At the PET-OMat-S+D3(BJ) (machine-learned potential) level, wurtzite boron phosphide (under 6 GPa pressure) shows a cell volume per atom of 11 A^3/atom. In the lab, BP (F-43m) at ambient pressure shows a volume of 11.68 Å³/atom (diffraction).